First-principles data

Task: estimate the r²SCAN result for CsHf$_2$N$_3$ in P$\bar{3}$m1.
Answer: ρ 9.686 g/cm3, avg. NN distance r$_{NN}$ 2.332 angstrom, a-axis lattice constant 3.299 angstrom, cell parameter along the c axis 9.675 angstrom and mean bond length between the Cs site and its 6 nearest neighbours 3.140 angstrom

Task: estimate the r²SCAN result for NaCd2GaSe4 in I-4.
Answer: ρ 4.720 g/cm3, avg. NN distance r$_{NN}$ 2.527 angstrom, a-axis lattice constant 6.003 angstrom, cell parameter along the c axis 12.37 angstrom and mean bond length between the Na site and its 4 nearest neighbours 2.760 angstrom

Q: What does r²SCAN give for Ir2Au5 in C2/m?
A: The ρ is 19.56 g/cm3, the avg. NN distance r$_{NN}$ is 2.735 angstrom, the a-axis lattice constant is 9.216 angstrom, the unit-cell edge length b is 3.936 angstrom, the cell parameter along the c axis is 6.455 angstrom and the ∠(a, c) of the conventional cell is 96.77 deg.

Task: estimate the r²SCAN result for CaCd$_2$ZnTe$_4$ in I$\bar{4}$.
Answer: ρ 4.903 g/cm3, avg. NN distance r$_{NN}$ 2.764 angstrom, a-axis lattice constant 6.554 angstrom, cell parameter along the c axis 13.26 angstrom and mean bond length between the Ca site and its 4 nearest neighbours 3.032 angstrom

Q: What does r²SCAN give for Zn$_2$Pt$_5$Cu in I4/mmm?
A: The ρ is 16.90 g/cm3, the avg. NN distance r$_{NN}$ is 2.708 angstrom, the a-axis lattice constant is 5.548 angstrom, the cell parameter along the c axis is 7.469 angstrom and the mean bond length between the Zn site and its 12 nearest neighbours is 2.730 angstrom.

Task: estimate the r²SCAN result for HfPd2 in P6/mmm.
Answer: ρ 12.81 g/cm3, avg. NN distance r$_{NN}$ 2.695 angstrom, a-axis lattice constant 4.529 angstrom, cell parameter along the c axis 2.855 angstrom and mean bond length between the Pd site and its 3 nearest neighbours 2.615 angstrom

Q: What does r²SCAN give for Ta$_4$Nb in R$\bar{3}$m?
A: The ρ is 15.03 g/cm3, the avg. NN distance r$_{NN}$ is 2.836 angstrom, the a-axis lattice constant is 4.680 angstrom, the cell parameter along the c axis is 14.27 angstrom and the mean bond length between the Nb site and its 8 nearest neighbours is 2.851 angstrom.

Task: estimate the GGA-PBEsol result for InAl2PAs2 in I-4m2.
Answer: ρ 4.093 g/cm3, avg. NN distance r$_{NN}$ 2.457 angstrom, a-axis lattice constant 4.059 angstrom, cell parameter along the c axis 17.21 angstrom and mean bond length between the In site and its 4 nearest neighbours 2.598 angstrom

Task: estimate the r²SCAN result for SrOsRuO$_6$ in P312.
Answer: ρ 6.366 g/cm3, avg. NN distance r$_{NN}$ 1.986 angstrom, a-axis lattice constant 5.280 angstrom, cell parameter along the c axis 5.131 angstrom and mean Ru–neighbor distance (6 nearest neighbors) 1.970 angstrom

Q: What does r²SCAN give for Ca$_3$Li$_2$Al in P4/mmm?
A: The ρ is 1.511 g/cm3, the avg. NN distance r$_{NN}$ is 3.341 angstrom, the a-axis lattice constant is 3.826 angstrom, the cell parameter along the c axis is 12.09 angstrom and the mean bond length between the Li site and its 14 nearest neighbours is 3.644 angstrom.

Q: What does r²SCAN give for CdLaY in Cmcm?
A: The ρ is 6.230 g/cm3, the avg. NN distance r$_{NN}$ is 3.248 angstrom, the a-axis lattice constant is 5.326 angstrom, the unit-cell edge length b is 12.72 angstrom, the cell parameter along the c axis is 5.353 angstrom and the mean bond length between the Cd site and its 12 nearest neighbours is 3.464 angstrom.

Task: estimate the r²SCAN result for Mo$_3$Pb in Pm$\bar{3}$n.
Answer: ρ 11.99 g/cm3, avg. NN distance r$_{NN}$ 2.655 angstrom, a-axis lattice constant 5.157 angstrom and mean bond length between the Pb site and its 12 nearest neighbours 2.883 angstrom

Q: What does HSE06+D3 give for AuCOBr in Pmmn?
A: The ρ is 4.665 g/cm3, the avg. NN distance r$_{NN}$ is 1.638 angstrom, the a-axis lattice constant is 4.295 angstrom, the unit-cell edge length b is 5.678 angstrom, the cell parameter along the c axis is 8.900 angstrom and the first-shell ⟨d⟩ at the Au site is 1.916 angstrom.

Q: What does HSE give for Be$_2$SnPbPAs$_3$ in P1?
A: The ρ is 5.667 g/cm3, the avg. NN distance r$_{NN}$ is 2.314 angstrom, the a-axis lattice constant is 5.587 angstrom, the unit-cell edge length b is 5.588 angstrom, the cell parameter along the c axis is 6.866 angstrom and the mean Sn–neighbor distance (4 nearest neighbors) is 2.593 angstrom.

Q: What does r²SCAN give for TaB$_2$ in Pmmn?
A: The ρ is 10.70 g/cm3, the avg. NN distance r$_{NN}$ is 1.989 angstrom, the a-axis lattice constant is 3.004 angstrom, the unit-cell edge length b is 4.824 angstrom, the cell parameter along the c axis is 4.338 angstrom and the mean bond length between the Ta site and its 8 nearest neighbours is 2.388 angstrom.
When TaB2 (hexagonal, P6/mmm) is measured, the density is 12620 kg/m³.

Q: What does r²SCAN give for NiCoGe2Si2 in R3m?
A: The ρ is 6.418 g/cm3, the avg. NN distance r$_{NN}$ is 2.314 angstrom, the a-axis lattice constant is 3.869 angstrom, the cell parameter along the c axis is 19.11 angstrom and the mean bond length between the Ni site and its 8 nearest neighbours is 2.393 angstrom.

Task: estimate the r²SCAN result for V$_5$Cu in Cmmm.
Answer: ρ 6.774 g/cm3, avg. NN distance r$_{NN}$ 2.539 angstrom, a-axis lattice constant 4.182 angstrom, unit-cell edge length b 9.061 angstrom, cell parameter along the c axis 4.118 angstrom and mean bond length between the Cu site and its 8 nearest neighbours 2.579 angstrom

Task: estimate the GGA-PBEsol result for InAl3Bi4 in P3m1.
Answer: ρ 6.408 g/cm3, avg. NN distance r$_{NN}$ 2.772 angstrom, a-axis lattice constant 4.544 angstrom, cell parameter along the c axis 14.95 angstrom and mean bond length between the Bi site and its 4 nearest neighbours 2.791 angstrom

Q: What does rVV10 give for Ge$_4$S$_3$Se$_3$Te$_2$ in P3m1?
A: The ρ is 5.051 g/cm3, the avg. NN distance r$_{NN}$ is 2.636 angstrom, the a-axis lattice constant is 3.605 angstrom, the cell parameter along the c axis is 25.67 angstrom and the mean bond length between the Ge site and its 6 nearest neighbours is 2.699 angstrom.

Task: estimate the r²SCAN result for ZnNiP in F$\bar{4}$3m.
Answer: ρ 6.319 g/cm3, avg. NN distance r$_{NN}$ 2.365 angstrom, a-axis lattice constant 5.462 angstrom and mean bond length between the Zn site and its 4 nearest neighbours 2.365 angstrom

Task: estimate the r²SCAN result for SrMgCu$_2$Si$_2$ in P$\bar{3}$m1.
Answer: ρ 4.477 g/cm3, avg. NN distance r$_{NN}$ 2.599 angstrom, a-axis lattice constant 4.159 angstrom, cell parameter along the c axis 7.308 angstrom and mean bond length between the Cu site and its 7 nearest neighbours 2.575 angstrom

Task: estimate the r²SCAN result for Al$_5$P$_2$Sb$_3$ in C2.
Answer: ρ 3.665 g/cm3, avg. NN distance r$_{NN}$ 2.471 angstrom, a-axis lattice constant 13.12 angstrom, unit-cell edge length b 5.889 angstrom, cell parameter along the c axis 9.286 angstrom and ∠(a, c) of the conventional cell 134.7 deg

Task: estimate the r²SCAN result for ScGa$_4$AlN$_6$ in P3m1.
Answer: ρ 5.142 g/cm3, avg. NN distance r$_{NN}$ 1.947 angstrom, a-axis lattice constant 3.216 angstrom, cell parameter along the c axis 15.68 angstrom and mean bond length between the Sc site and its 4 nearest neighbours 2.044 angstrom

Q: What does r²SCAN give for Hf$_2$CO in I4$_1$/amd?
A: The ρ is 13.14 g/cm3, the avg. NN distance r$_{NN}$ is 2.224 angstrom, the a-axis lattice constant is 4.565 angstrom, the cell parameter along the c axis is 9.339 angstrom and the mean bond length between the O site and its 6 nearest neighbours is 2.346 angstrom.

Task: estimate the r²SCAN result for YHg$_2$ in P6/mmm.
Answer: ρ 11.36 g/cm3, avg. NN distance r$_{NN}$ 2.972 angstrom, a-axis lattice constant 4.857 angstrom, cell parameter along the c axis 3.507 angstrom and mean bond length between the Hg site and its 3 nearest neighbours 2.804 angstrom
In the lab, it shows a = 4.771, c = 3.536 Å (diffraction).

Task: estimate the GGA-PBEsol result for AuGa in P6$_3$/mmc (remark: doubtful).
Answer: ρ 12.05 g/cm3

Q: What does GGA-PBEsol give for Sn2Mo2CGe3 in Pmm2?
A: The ρ is 6.831 g/cm3, the avg. NN distance r$_{NN}$ is 2.359 angstrom, the a-axis lattice constant is 3.066 angstrom, the unit-cell edge length b is 3.498 angstrom, the cell parameter along the c axis is 14.94 angstrom and the first-shell ⟨d⟩ at the Mo site is 2.319 angstrom.

Q: What does r²SCAN give for Zr4CuSnC2 in P-6m2, #187?
A: The ρ is 6.968 g/cm3, the avg. NN distance r$_{NN}$ is 2.471 angstrom, the a-axis lattice constant is 3.351 angstrom, the cell parameter along the c axis is 14.00 angstrom and the mean bond length between the Cu site and its 6 nearest neighbours is 2.798 angstrom.

Task: estimate the r²SCAN result for AlNbO$_4$ in F$\bar{4}$3m.
Answer: ρ 2.158 g/cm3, avg. NN distance r$_{NN}$ 1.761 angstrom, a-axis lattice constant 8.271 angstrom and minimum pair distance r$_{min}$ around Al sites 1.746 angstrom

Task: estimate the r²SCAN result for La2YTl3Se6 in C2/m.
Answer: ρ 6.425 g/cm3, avg. NN distance r$_{NN}$ 3.025 angstrom, a-axis lattice constant 7.512 angstrom, unit-cell edge length b 13.00 angstrom, cell parameter along the c axis 8.091 angstrom and ∠(a, c) of the conventional cell 108.0 deg

Q: What does HSE give for Ag$_2$Cu$_2$TiTe$_4$ in I$\bar{4}$2m?
A: The ρ is 6.132 g/cm3, the avg. NN distance r$_{NN}$ is 2.643 angstrom, the a-axis lattice constant is 6.116 angstrom, the cell parameter along the c axis is 13.05 angstrom and the mean bond length between the Te site and its 5 nearest neighbours is 2.698 angstrom.

Task: estimate the HSE result for Ca$_2$Cu$_4$Se$_3$S in Cm.
Answer: ρ 5.187 g/cm3, avg. NN distance r$_{NN}$ 2.527 angstrom, a-axis lattice constant 15.18 angstrom, unit-cell edge length b 4.069 angstrom, cell parameter along the c axis 7.053 angstrom and ∠(a, c) of the conventional cell 117.5 deg